DFT results

Within PET-OMAD-S (machine-learned potential), PdCuAsO (P4/nmm) is found to have a mean atomic volume of 16 Å³/atom. MoNb7 (P4/mmm, no. 123) (-1.5% biaxial strain in the (110) plane) was studied in HSE06, where its theoretical energy band gap equals 0.0 eV. Zn3Hf5 (P4/mmm, no. 123) (-3% biaxial strain in the (001) plane, other dimensions held) was studied in r²SCAN, where its mean in-plane stress (negative in compression) equals -8.956 GPa. Pt5CuP (P4/mmm) was studied in WC (remark: doubtful: it includes the strain energy of another functional's geometry), where its enthalpy of formation equals -0.2 eV atom⁻¹. PtS2F2 (C2/m, no. 12) (at 1.5 GPa) was studied in rev-vdW-DF2, where its mean atomic volume equals 18 Å³/atom. Within GFN1-xTB (tight binding), ZrS3 (P21/m) (-2.25% uniaxial strain along [001]) (remark: doubtful: it relaxed to a cell whose proportions differ from the given one's by over 8%) is found to have an effective mass of electrons of 0.98 m₀. Within r²SCAN, BaSbAs (P21/m) is found to have a minimum first-shell distance around Sb of 2.902 Å and a longest Sb–neighbour distance in the first coordination sphere of 2.902 Å. Bi2Lu6O (Fm-3m, no. 225) was studied in MACE-MPA-0 (machine-learned potential), where its enthalpy of formation equals -0.8 eV atom⁻¹. ordered Cu2HfSe2.5S0.5 (Pm, no. 6) was studied in HSEsol, where its onset energy of strong light absorption (abs. coeff. 10/μm) equals 1.947 eV, its reflectance at 589 nm equals 33.21 %, its optical constant n at 589 nm equals 3.651, its k (589 nm) equals 0.485, its optical constant n at 193 nm equals 2.200 and its k (193 nm) equals 1.628. Within EAM (force field), Pt2Cu3 (R-3m) is found to have a GH of 44.56 GPa, a Hill-averaged Young's modulus of 122.1 GPa, an elastic modulus C11 of 230.5 GPa, an elastic modulus C12 of 128.2 GPa, an elastic modulus C13 of 107.5 GPa and an elastic modulus C33 of 257.4 GPa. AgLa3N3 (P4/mmm, no. 123) was studied in PBEsol, where its bulk modulus B0 equals 121 GPa. Within PET-OMat-S (machine-learned potential), Ni5Pt4Ru2Fe2 (Cm, no. 8) is found to have an enthalpy of formation of 0.0 eV atom⁻¹. Within PBEsol, Cs2TeCl4Br2 (I4/mmm, no. 139) is found to have an enthalpy of formation of -1.4 eV atom⁻¹. Experimentally, NbNaO3 (Pbcm) at ambient pressure has a smallest direct gap of 4.45 eV (295 K, spectroscopic ellipsometry). cubic NbNaO3 (at 4 GPa) was studied in HSE06, where its theoretical Eg^dir equals 3.900 eV. Within MS-B86bl, Ba2Sn3Ge (Imm2) is found to have a DOS within ~0.2 eV of EF of 0.485 states/eV per atom. Within MS-PBEl, Zr6CrAs2 (P-62m) is found to have a DOS within ~0.2 eV of EF of 0.834 states/eV per atom. Within PET-OMat-S (machine-learned potential), CoNiRhRu (Cmm2, no. 35) (remark: without LO-TO splitting) is found to have a top zone-centre optical mode of 247 cm-1. MoNb4Hf4 (I4/mmm, no. 139) was studied in MS-B86bl, where its DOS within ~0.2 eV of EF equals 1.458 states/eV per atom. Within PBEsol, Sn2Ta (Fddd, no. 70) is found to have a DOS within ~0.4 eV of EF of 0.506 states/eV per atom, a GH of 56.88 GPa, a Hill-averaged Young's modulus of 146.4 GPa, a Voigt-Reuss-Hill Poisson ratio ν_VRH of 0.287, a longitudinal sound speed in the polycrystalline material of 4.242 km s⁻¹ and a S-wave velocity of the polycrystalline material of 2.317 km s⁻¹. Within PBEsol, LuLaO3 (P3m1, no. 156) (+0.75% uniaxial strain along [11-20]) is found to have a hole eff. mass (directional harmonic avg.) of 1.149 m₀, an E_strain of 0.066 meV atom⁻¹ and a longitudinal stress in uniaxial tension (+) or compression (−) of 0.229 GPa. Within optB88-vdW, WHfSiGe (P21/m, no. 11) is found to have a mean atomic volume of 17 Å³/atom. Within PBEsol, Rh2CrMg (P4/mmm, no. 123) is found to have a min. optical phonon freq. at Γ (imag. as negative) of 142.6 cm-1. Within PET-MAD-S 1.6 (machine-learned potential), HgPb3Te4 (P4/mmm, no. 123) (at 4 GPa) is found to have a mean atomic volume of 31 Å³/atom. ZrTeBrI (R3m, no. 160) was studied in r²SCAN+rVV10+SOC, where its theoretical Eg^dir equals 0.738 eV. Within HSE06, MoCu2Al (P4/mmm) is found to have a DOS within ~0.2 eV of EF of 0.214 states/eV per atom, a mean Fermi velocity ⟨vF⟩ of 8.189 10⁵ m/s, a GH of 86.13 GPa, a Hill-averaged Young's modulus of 221.5 GPa, an elastic modulus C11 of 281.6 GPa and an elastic modulus C12 of 111.8 GPa. Within r²SCAN, HfAg3NaTe4 (P-43m, no. 215) (+0.8% uniaxial strain along [001]) is found to have a hole eff. mass (directional harmonic avg.) of 0.511 m₀, an E_strain of 0.177 meV atom⁻¹ and a longitudinal stress in uniaxial tension (+) or compression (−) of 0.224 GPa. Experiment gives ZrBaN2 (P4/nmm) a smallest direct gap of 1.99 eV (298 K, diffuse reflectance). Within HSE06, ZrBaN2 (R-3m, no. 166) (remark: doubtful) is found to have a theoretical Eg^dir of 0.778 eV. Within PBEsol, NiFe3Mn4 (Fmmm, no. 69) is found to have a DOS within ~0.2 eV of EF of 1.590 states/eV per atom, a spin polarization near EF of 26.33 % and a largest local magnetic moment (spin contribution) of 2.292 Bohr magnetons. Within r²SCAN, Al2CuCo3 (P3m1, no. 156) is found to have a DOS within ~0.2 eV of EF of 0.461 states/eV per atom, a spin polarization near EF of -25.64 % and a largest local magnetic moment (spin contribution) of 1.730 Bohr magnetons. Al4NiPtAgRh (Pmmm, no. 47) was studied in vdW-DF-C09 (remark: doubtful: it includes the strain energy of another functional's geometry), where its enthalpy of formation equals -0.7 eV atom⁻¹. UNi2P2O10 (P-1) was studied in PBEsol+SOC (remark: doubtful), where its hole eff. mass (directional harmonic avg.) equals 6.097 m₀. KBe4As3 (P4/mmm) was studied in r²SCAN, where its elastic modulus C33 equals 76.53 GPa, its elastic modulus C44 equals 22.17 GPa, its Voigt-Reuss-Hill Poisson ratio ν_VRH equals 0.232, its longitudinal sound speed in the polycrystalline material equals 5.095 km s⁻¹, its S-wave velocity of the polycrystalline material equals 3.010 km s⁻¹ and its θD from elastic constants equals 382.9 K.